DFT results

Within r2SCAN+DMFT at 600 K with a fixed double counting, Sc$_{12}$Co$_6$Sn (space group Im-3, cubic) is found to have a DMFT luminous transmittance of a 10 nm thick metallic film of 19 %, a PM-phase bandgap E$_g$ in the DMFT calculation of optical spectra of 0.0 eV, a ∫σ$_{DMFT}$(ω)dω/∫σ$_{band}$(ω)dω for ħω below 0.5 eV of 99 %, an optical absorption coefficient α at λ = 5000 nm (DMFT) of 21.6 per μm, a reflectivity at 5000 nm (DMFT) of 79 % and a share of incident solar energy absorbed by a flat surface in DMFT of 44.1 %.

Within r2SCAN+DMFT at 600 K with a fixed double counting, TbFeSi (space group P4/nmm) (remark: 4f levels left out) is found to have a DMFT luminous transmittance of a 10 nm thick metallic film of 35 %, a PM-phase bandgap E$_g$ in the DMFT calculation of optical spectra of 0.0 eV, a ∫σ$_{DMFT}$(ω)dω/∫σ$_{band}$(ω)dω for ħω below 0.5 eV of 94 %, an optical absorption coefficient α at λ = 5000 nm (DMFT) of 23.9 per μm, a reflectivity at 5000 nm (DMFT) of 81 % and a share of incident solar energy absorbed by a flat surface in DMFT of 48.7 %.

Mn$_3$FeCo$_4$ (space group P4/mmm, tetragonal) was studied in r2SCAN+DMFT at 600 K with a fixed double counting, where its DMFT luminous transmittance of a 10 nm thick metallic film equals 17 %, its PM-phase bandgap E$_g$ in the DMFT calculation of optical spectra equals 0.0 eV, its ∫σ$_{DMFT}$(ω)dω/∫σ$_{band}$(ω)dω for ħω below 0.5 eV equals 42 %, its optical absorption coefficient α at λ = 5000 nm (DMFT) equals 30.2 per μm, its reflectivity at 5000 nm (DMFT) equals 85 % and its share of incident solar energy absorbed by a flat surface in DMFT equals 30.4 %.

SmCo9Si4 (space group I4/mcm) was studied in r2SCAN+DMFT at 600 K with a fixed double counting (remark: 4f levels left out), where its DMFT luminous transmittance of a 10 nm thick metallic film equals 26 %, its PM-phase bandgap E$_g$ in the DMFT calculation of optical spectra equals 0.0 eV, its ∫σ$_{DMFT}$(ω)dω/∫σ$_{band}$(ω)dω for ħω below 0.5 eV equals 89 %, its optical absorption coefficient α at λ = 5000 nm (DMFT) equals 29.3 per μm, its reflectivity at 5000 nm (DMFT) equals 85 % and its share of incident solar energy absorbed by a flat surface in DMFT equals 41.1 %. Measurements on it find a band gap of 0 eV (metallic, no gap).

TbHoFe$_4$ (space group F-43m, cubic) was studied in r2SCAN+DMFT at 600 K with a fixed double counting (remark: 4f levels left out), where its DMFT luminous transmittance of a 10 nm thick metallic film equals 22 %, its PM-phase bandgap E$_g$ in the DMFT calculation of optical spectra equals 0.0 eV, its ∫σ$_{DMFT}$(ω)dω/∫σ$_{band}$(ω)dω for ħω below 0.5 eV equals 103 %, its optical absorption coefficient α at λ = 5000 nm (DMFT) equals 28.0 per μm, its reflectivity at 5000 nm (DMFT) equals 84 % and its share of incident solar energy absorbed by a flat surface in DMFT equals 36 %.

Within r2SCAN+DMFT at 600 K with a fixed double counting, L21 Ni$_2$MnAl is found to have a DMFT luminous transmittance of a 10 nm thick metallic film of 22 %, a PM-phase bandgap E$_g$ in the DMFT calculation of optical spectra of 0.0 eV, a ∫σ$_{DMFT}$(ω)dω/∫σ$_{band}$(ω)dω for ħω below 0.5 eV of 98 %, an optical absorption coefficient α at λ = 5000 nm (DMFT) of 34.1 per μm, a reflectivity at 5000 nm (DMFT) of 88 % and a share of incident solar energy absorbed by a flat surface in DMFT of 38.6 %.

Within r2SCAN+DMFT at 600 K with a fixed double counting, Fe2Pt (space group I41/amd) is found to have a DMFT luminous transmittance of a 10 nm thick metallic film of 18 %, a PM-phase bandgap E$_g$ in the DMFT calculation of optical spectra of 0.0 eV, a ∫σ$_{DMFT}$(ω)dω/∫σ$_{band}$(ω)dω for ħω below 0.5 eV of 53 %, an optical absorption coefficient α at λ = 5000 nm (DMFT) of 36.0 per μm, a reflectivity at 5000 nm (DMFT) of 87 % and a share of incident solar energy absorbed by a flat surface in DMFT of 29 %.

Mn$_3$Fe (space group Pmmm, orthorhombic) was studied in r2SCAN+DMFT at 600 K with a fixed double counting, where its DMFT luminous transmittance of a 10 nm thick metallic film equals 18 %, its PM-phase bandgap E$_g$ in the DMFT calculation of optical spectra equals 0.0 eV, its ∫σ$_{DMFT}$(ω)dω/∫σ$_{band}$(ω)dω for ħω below 0.5 eV equals 51 %, its optical absorption coefficient α at λ = 5000 nm (DMFT) equals 31.6 per μm, its reflectivity at 5000 nm (DMFT) equals 85 % and its share of incident solar energy absorbed by a flat surface in DMFT equals 31.4 %.

Fe$_4$Ni$_5$ (space group I4/mmm, tetragonal) was studied in r2SCAN+DMFT at 600 K with a fixed double counting, where its DMFT luminous transmittance of a 10 nm thick metallic film equals 23 %, its PM-phase bandgap E$_g$ in the DMFT calculation of optical spectra equals 0.0 eV, its ∫σ$_{DMFT}$(ω)dω/∫σ$_{band}$(ω)dω for ħω below 0.5 eV equals 61 %, its optical absorption coefficient α at λ = 5000 nm (DMFT) equals 34.6 per μm, its reflectivity at 5000 nm (DMFT) equals 87 % and its share of incident solar energy absorbed by a flat surface in DMFT equals 28.8 %.

Within r2SCAN+DMFT at 600 K with a fixed double counting, Mn2B3 (space group Cmcm) is found to have a DMFT luminous transmittance of a 10 nm thick metallic film of 28 %, a PM-phase bandgap E$_g$ in the DMFT calculation of optical spectra of 0.0 eV, a ∫σ$_{DMFT}$(ω)dω/∫σ$_{band}$(ω)dω for ħω below 0.5 eV of 65 %, an optical absorption coefficient α at λ = 5000 nm (DMFT) of 27.6 per μm, a reflectivity at 5000 nm (DMFT) of 83 % and a share of incident solar energy absorbed by a flat surface in DMFT of 44.1 %.

Within r2SCAN+DMFT at 600 K with a fixed double counting, Mn3Fe2SiC (space group Cmcm) is found to have a DMFT luminous transmittance of a 10 nm thick metallic film of 23 %, a PM-phase bandgap E$_g$ in the DMFT calculation of optical spectra of 0.0 eV, a ∫σ$_{DMFT}$(ω)dω/∫σ$_{band}$(ω)dω for ħω below 0.5 eV of 87 %, an optical absorption coefficient α at λ = 5000 nm (DMFT) of 23.5 per μm, a reflectivity at 5000 nm (DMFT) of 81 % and a share of incident solar energy absorbed by a flat surface in DMFT of 40.5 %.

Within r2SCAN+DMFT at 600 K with a fixed double counting, Tb$_2$Fe$_3$Si$_5$ (space group P4/mnc, tetragonal) (remark: 4f levels left out) is found to have a DMFT luminous transmittance of a 10 nm thick metallic film of 22 %, a PM-phase bandgap E$_g$ in the DMFT calculation of optical spectra of 0.0 eV, a ∫σ$_{DMFT}$(ω)dω/∫σ$_{band}$(ω)dω for ħω below 0.5 eV of 92 %, an optical absorption coefficient α at λ = 5000 nm (DMFT) of 15.8 per μm, a reflectivity at 5000 nm (DMFT) of 74 % and a share of incident solar energy absorbed by a flat surface in DMFT of 49.4 %.

tetragonal Mn$_2$Sb was studied in r2SCAN+DMFT at 600 K with no U on the anions and a fixed double counting, where its DMFT luminous transmittance of a 10 nm thick metallic film equals 29 %, its PM-phase bandgap E$_g$ in the DMFT calculation of optical spectra equals 0.0 eV, its ∫σ$_{DMFT}$(ω)dω/∫σ$_{band}$(ω)dω for ħω below 0.5 eV equals 42 %, its optical absorption coefficient α at λ = 5000 nm (DMFT) equals 18.0 per μm, its reflectivity at 5000 nm (DMFT) equals 76 % and its share of incident solar energy absorbed by a flat surface in DMFT equals 48.2 %.

Within r2SCAN+DMFT at 600 K with a fixed double counting, L12 MnNi$_3$ (space group Pm-3m, cubic) is found to have a DMFT luminous transmittance of a 10 nm thick metallic film of 22 %, a PM-phase bandgap E$_g$ in the DMFT calculation of optical spectra of 0.0 eV, a ∫σ$_{DMFT}$(ω)dω/∫σ$_{band}$(ω)dω for ħω below 0.5 eV of 59 %, an optical absorption coefficient α at λ = 5000 nm (DMFT) of 35.9 per μm, a reflectivity at 5000 nm (DMFT) of 88 % and a share of incident solar energy absorbed by a flat surface in DMFT of 31.3 %. As measured, it has a band gap of 0 eV (ordered fcc, metallic, no gap).

Within r2SCAN+DMFT at 600 K with a fixed double counting, Heusler Co2MnGa (space group Fm-3m) is found to have a DMFT luminous transmittance of a 10 nm thick metallic film of 20 %, a PM-phase bandgap E$_g$ in the DMFT calculation of optical spectra of 0.0 eV, a ∫σ$_{DMFT}$(ω)dω/∫σ$_{band}$(ω)dω for ħω below 0.5 eV of 40 %, an optical absorption coefficient α at λ = 5000 nm (DMFT) of 20.0 per μm, a reflectivity at 5000 nm (DMFT) of 78 % and a share of incident solar energy absorbed by a flat surface in DMFT of 39.1 %. Experimentally, Co2MnGa (Fm-3m) has a band gap of 0 eV (a metal, no gap).

Within r2SCAN+DMFT at 600 K with no U on the anions and a fixed double counting, CoTi$_2$Se$_4$ (space group C2/m, monoclinic) is found to have a DMFT luminous transmittance of a 10 nm thick metallic film of 43 %, a PM-phase bandgap E$_g$ in the DMFT calculation of optical spectra of 0.0 eV, a ∫σ$_{DMFT}$(ω)dω/∫σ$_{band}$(ω)dω for ħω below 0.5 eV of 64 %, an optical absorption coefficient α at λ = 5000 nm (DMFT) of 20.2 per μm, a reflectivity at 5000 nm (DMFT) of 80 % and a share of incident solar energy absorbed by a flat surface in DMFT of 61.1 %.